{"compound": "monoclinic CdZn3Se2Te2", "space_group": "#8", "method": "MACE-MPA-0 (machine-learned potential)", "lowest zone-centre optic mode frequency (negative when imaginary) [cm^-1]": 40.93}
{"compound": "tetragonal LaPdNiSb2", "space_group": "#129", "method": "GGA-PBEsol", "remark": "without LO-TO splitting", "highest phonon wavenumber at q = 0 (without LO–TO splitting) [cm^-1]": 242}
{"compound": "monoclinic InGa2P2Sb", "space_group": "#8", "system": "neutral vacancy on the Ga sublattice (VGa) (next to 2 P and 2 Sb), 36-atom cell", "method": "HSE", "remark": "doubtful", "net spin magnetisation per cell [μ_B]": 0.493, "maximum site-projected spin moment [μ_B]": 0.112}
{"compound": "(11-20)-oriented hexagonal Ta2NbVN4 surface", "space_group": "#187", "system": "7.2 Å film", "method": "GGA-PBEsol", "surface energy σ [J m⁻²]": 3.2}
{"compound": "CaAg2GaS4", "space_group": "I-42m", "system": "(100) surface, 16.9 Å film", "method": "LDA", "DOS within ~0.2 eV of EF [states/eV per atom]": 0.334}
{"compound": "monoclinic SnGe4C", "space_group": "#8", "method": "r²SCAN", "minimum nearest-neighbour distance [Å]": 1.991}
{"compound": "monoclinic Mg3In2SnO8", "space_group": "#8", "method": "HSE", "lattice constant a [Å]": 17.32, "lattice parameter b [Å]": 3.405, "c [Å]": 5.877}
{"compound": "monoclinic YZr2Zn9", "space_group": "#12", "method": "r²SCAN", "lattice constant a [Å]": 9.101, "lattice parameter b [Å]": 5.250, "c [Å]": 8.832}
{"compound": "monoclinic TaMoReSe6", "space_group": "#8", "system": "atomically thin sheet, 3 layers", "method": "BEEF-vdW", "calculated minimum vertical band gap [eV]": 0.919}
{"compound": "orthorhombic BaMg6AgAu3", "space_group": "#38", "method": "GGA-PBEsol", "DOS within ~0.4 eV of EF [states/eV per atom]": 0.498, "alloy formation enthalpy from the P-6m2 parent compounds BaMg6Ag4 and BaMg6Au4 [meV atom⁻¹]": -6.703}
{"compound": "(10-11)-oriented rhombohedral RuCo6 surface", "space_group": "#148", "system": "8.3 Å film", "method": "GGA-PBEsol", "magnetization M [μB/atom]": 1.4}
{"compound": "(10-10)-oriented hexagonal Hf3RhAu2Al3 surface", "space_group": "#189", "system": "11.5 Å film", "method": "r²SCAN", "DOS within ~0.2 eV of EF [states/eV per atom]": 0.447}
{"compound": "orthorhombic iron distannide", "space_group": "#69", "system": "Mn dopant on a Sn site (MnSn) (site 2 of 2), 1 in 24", "method": "MACE-MPA-0 (machine-learned potential)", "energy of substitution [eV]": 0.5}
{"compound": "(101)-oriented tetragonal ScSnTe surface", "space_group": "#129", "system": "11.1 Å film", "method": "MGGAC", "E_vac − EF [eV]": 5.0}
{"compound": "HfTi2Sb", "system": "film with its surfaces parallel to the (001) planes, about 8 Å thick (on the ordered crystal's own axes), with Zr for the outermost Ti", "method": "GGA-PBEsol", "DOS within ~0.2 eV of EF [states/eV per atom]": 1.274, "spin polarisation of the electronic states near the Fermi level [%]": 1.40, "maximum site-projected spin moment [μ_B]": 0.191}
{"compound": "monoclinic WNi5PtCu5", "space_group": "#8", "method": "SevenNet-l3i5 (machine-learned potential)", "G_Hill [GPa]": 57.68, "Hill-averaged Young's modulus [GPa]": 156.9, "max. Γ phonon freq. (computed cell) [cm^-1]": 242.9, "alloy formation enthalpy from the Cmmm parent compounds WPt6Cu5 and WNi6Cu5 [meV atom⁻¹]": -11.23, "ν_VRH": 0.361, "aggregate compressional wave velocity VP [km s⁻¹]": 4.836}
{"compound": "La6In2Au10Ag3Ga9", "space_group": "C2", "system": "close pair", "method": "HSE", "DOS within ~0.4 eV of EF [states/eV per atom]": 0.410}
{"compound": "(010)-oriented orthorhombic Y2Ni2Sn surface", "space_group": "#71", "system": "5.6 Å film", "method": "r²SCAN", "surface energy σ [J m⁻²]": 1.3}
{"compound": "Fe2CoNi5", "space_group": "Pbam", "system": "neutral Ni vacancy (site 2 of 3), 32-atom cell, from the pure elements", "method": "r²SCAN", "formation energy [eV]": 2.0}
{"compound": "Mo2Ni", "space_group": "I4/mcm", "method": "LDA", "remark": "doubtful: it includes the strain energy of another functional's geometry", "formation energy per atom [eV/atom]": 0.1}
{"compound": "trigonal Ca2CdI6", "space_group": "#162", "system": "neutral Ca self-interstitial (Ca_i), 27-atom cell", "method": "HSE06+D3(BJ)", "calculated gap between the highest occupied and lowest unoccupied levels [eV]": 0.000}
{"compound": "Sr2BiNbO6", "space_group": "R3", "system": "neutral O interstitial, 30-atom cell, from the pure elements", "method": "LDA", "remark": "doubtful: it includes the strain energy of another functional's geometry", "formation energy [eV]": 0.0}
{"compound": "tetragonal CaYSn2", "space_group": "#123", "method": "mTASK", "DOS within ~0.4 eV of EF [states/eV per atom]": 0.449}
{"compound": "Cs2MoOCl5", "space_group": "I4mm", "system": "(100) surface, 14.3 Å film", "method": "GGA-PBEsol", "maximum site-projected spin moment [μ_B]": 0.443}
{"compound": "(010)-oriented orthorhombic BeHgS2 surface", "space_group": "#31", "system": "15.3 Å film", "method": "TM", "CBM depth below vacuum [eV]": 4.1}
{"compound": "(100)-oriented monoclinic Ti3Zr2C2N3 surface", "space_group": "#12", "system": "9.0 Å film", "method": "vdW-DF-cx", "DOS within ~0.2 eV of EF [states/eV per atom]": 0.425}
{"compound": "BaRh2Sb", "space_group": "R-3m", "method": "HSE", "DOS within ~0.2 eV of EF [states/eV per atom]": 0.284, "avg. Fermi velocity vF [10⁵ m/s]": 5.444}
{"compound": "CuC4N6", "space_group": "P42/mnm", "experimental value": "CuC4N6 (Pnnm): ordered moment 1.05 μB (powder, for Cu)", "method": "PBEsol+SOC", "maximum site-projected spin moment [μ_B]": 0.637, "largest orbital moment magnitude on any atom [μ_B]": 0.035}
{"compound": "AmSb", "space_group": "R-3m", "system": "Pb substituting for Sb, 1 in 14", "method": "r²SCAN", "DOS within ~0.4 eV of EF [states/eV per atom]": 1.828, "net spin magnetisation per cell [μ_B]": 0.000, "maximum site-projected spin moment [μ_B]": 6.527}
{"compound": "D019 Mg3Y", "space_group": "#194", "system": "neutral H interstitial (H_i), 24-atom cell", "method": "rSCAN", "DOS within ~0.4 eV of EF [states/eV per atom]": 0.644}
{"compound": "ZrTi3Nb3", "system": "film with its surfaces parallel to the (001) planes, about 15 Å thick (on the ordered crystal's own axes), with Ta for the outermost Zr", "method": "optB88-vdW", "E_vac − EF [eV]": 4.0}
{"compound": "monoclinic MgCd4Zn3S8", "space_group": "#6", "system": "Hg dopant on a Cd site (HgCd) (site 3 of 4), 1 in 8", "method": "r²SCAN", "lattice constant a [Å]": 5.649, "lattice parameter b [Å]": 3.986, "c [Å]": 16.17, "average bond length at the dopant site (4 nearest neighbors) [Å]": 2.548, "ΔV_atom/V_atom [%]": 0.143}